First-principles data

Calculations on hexagonal KCo2In9 in P6/mmm with PET-MAD-S 1.6 (machine-learned potential) yield a lowest optical phonon at the zone centre (negative if imaginary) of 17.38 cm⁻¹.
With r2SCAN, we obtain for orthorhombic NiCuZn2 in Pmmm (under biaxial strain of +2.4% in the (010) plane) a lowest optical phonon at the zone centre (negative if imaginary) of 148.2 cm⁻¹.
With PBEsol, we obtain for NiAs-type SnCu (uniaxial [0001] strain of -4.5%, laterally clamped) a lowest optical phonon at the zone centre (negative if imaginary) of 125.5 cm⁻¹.
With SevenNet-0 (machine-learned potential), we obtain for BaPbNb2O6 in P4/mmm a lowest optical phonon at the zone centre (negative if imaginary) of -34.74 cm⁻¹.
With PET-MAD-S 1.6+D3(BJ) (machine-learned potential), we obtain for 1T-HfSe2 in P-3m1 (-1.6% uniaxial strain along [11-20]) a lowest optical phonon at the zone centre (negative if imaginary) of 111.7 cm⁻¹.
With SevenNet-0 (machine-learned potential), we obtain for rhombohedral ScAlO3 in R3c (under biaxial strain of +1.5% in the (0001) plane) a lowest optical phonon at the zone centre (negative if imaginary) of 220.4 cm⁻¹.
Calculations on rutile-type WO2 with LDA yield a lowest optical phonon at the zone centre (negative if imaginary) of 130.1 cm⁻¹.
Calculations on cubic BaTiO3 in Pm-3m with PBEsol yield a lowest optical phonon at the zone centre (negative if imaginary) of -195.2 cm⁻¹.
With PET-OMAD-S (machine-learned potential), we obtain for rhombohedral RbYS2 in R-3m (+2% biaxial strain parallel to (11-20), zero out-of-plane strain) a lowest optical phonon at the zone centre (negative if imaginary) of 66.44 cm⁻¹.
With LDA, we obtain for orthorhombic ScVSi2 in Pmn21 a lowest optical phonon at the zone centre (negative if imaginary) of 167.1 cm⁻¹.
With Vashishta (force field), we obtain for zinc-blende InP in F-43m (+2.4% shear strain between [110] and [001]) a lowest optical phonon at the zone centre (negative if imaginary) of 317.6 cm⁻¹.
With PET-MAD-S 1.6 (machine-learned potential), we obtain for orthorhombic Hf2VNbSi4 in Pmmm a lowest optical phonon at the zone centre (negative if imaginary) of -134.2 cm⁻¹.
Calculations on tetragonal CaMgSi in P4/nmm with PET-OMAD-S (machine-learned potential) yield a lowest optical phonon at the zone centre (negative if imaginary) of 141.0 cm⁻¹.
Calculations on trigonal HfZrO2 in P321 with CHGNet 0.3.0 (machine-learned potential) yield a lowest optical phonon at the zone centre (negative if imaginary) of -61.32 cm⁻¹.
With r2SCAN, we obtain for trigonal InGaP2 in P3m1 (under biaxial strain of -3% in the (0001) plane) a lowest optical phonon at the zone centre (negative if imaginary) of 45.67 cm⁻¹.
Calculations on trigonal YGaP2 in P3m1 with PBE yield a lowest optical phonon at the zone centre (negative if imaginary) of 46.83 cm⁻¹.
With PBE, we obtain for tetragonal HfZrO4 in P-4m2 a lowest optical phonon at the zone centre (negative if imaginary) of 69.82 cm⁻¹.
Calculations on hexagonal In2PI in P-6m2 with LDA yield a lowest optical phonon at the zone centre (negative if imaginary) of -26.49 cm⁻¹.
With PET-OMAD-S (machine-learned potential), we obtain for a freestanding sheet of VSe2 a lowest optical phonon at the zone centre (negative if imaginary) of 139.9 cm⁻¹.
Calculations on 2H-Ge (applied [11-20]–[0001] shear of +1.2%) with PBE yield a lowest optical phonon at the zone centre (negative if imaginary) of 52.09 cm⁻¹.
With MACE-MPA-0 (machine-learned potential), we obtain for InGaN2 in P3m1 (-0.5% uniaxial strain along [11-20]) a lowest optical phonon at the zone centre (negative if imaginary) of 100.7 cm⁻¹.
With MACE-MPA-0 (machine-learned potential), we obtain for tetragonal Y2SiWO8 in I-4 a lowest optical phonon at the zone centre (negative if imaginary) of -31.95 cm⁻¹.
Calculations on cubic perovskite BaSnO3 with PBEsol yield a lowest optical phonon at the zone centre (negative if imaginary) of 121.3 cm⁻¹, a mean electronic relative permittivity of 5.011, a long-wavelength refractive index (mean over directions) of 2.239 and a birefringence (extraordinary less ordinary index) of 0.000. Experiment gives it an electronic permittivity of 4.3 (cubic perovskite, single crystal, 300 K, spectroscopic ellipsometry) and a refractive index of 2.35 (cubic perovskite, single crystal, at 355 nm).
With EAM (force field), we obtain for NiAl9 in P-6m2 a lowest optical phonon at the zone centre (negative if imaginary) of 32.55 cm⁻¹.
With PBEsol, we obtain for hexagonal Na2AlBC2 in P-6m2 (at 6 GPa) a lowest optical phonon at the zone centre (negative if imaginary) of 132.4 cm⁻¹.
Calculations on tetragonal HfZr2MoO8 in P-4m2 with SevenNet-0 (machine-learned potential) yield a lowest optical phonon at the zone centre (negative if imaginary) of 22.68 cm⁻¹.
With SevenNet-l3i5 (machine-learned potential), we obtain for tetragonal Pd2BC2 in I4/mmm a lowest optical phonon at the zone centre (negative if imaginary) of 29.45 cm⁻¹.
Calculations on tetragonal Ba2ZrTiO6 in P4/mmm with rigid-ion Morse (force field) yield a lowest optical phonon at the zone centre (negative if imaginary) of 105.3 cm⁻¹.
Calculations on rhombohedral Li2MnV3O8 in R3m with MACE-MPA-0 (machine-learned potential) yield a lowest optical phonon at the zone centre (negative if imaginary) of -291.4 cm⁻¹.
With SevenNet-0 (machine-learned potential), we obtain for Ti4WN5 in Immm a lowest optical phonon at the zone centre (negative if imaginary) of -70.56 cm⁻¹.
Calculations on high quartz (SiO2) with PBEsol yield a lowest optical phonon at the zone centre (negative if imaginary) of -65.15 cm⁻¹.
Calculations on ScGaAl2N4 in P3m1 with PET-MAD-S 1.6 (machine-learned potential) yield a lowest optical phonon at the zone centre (negative if imaginary) of 97.48 cm⁻¹.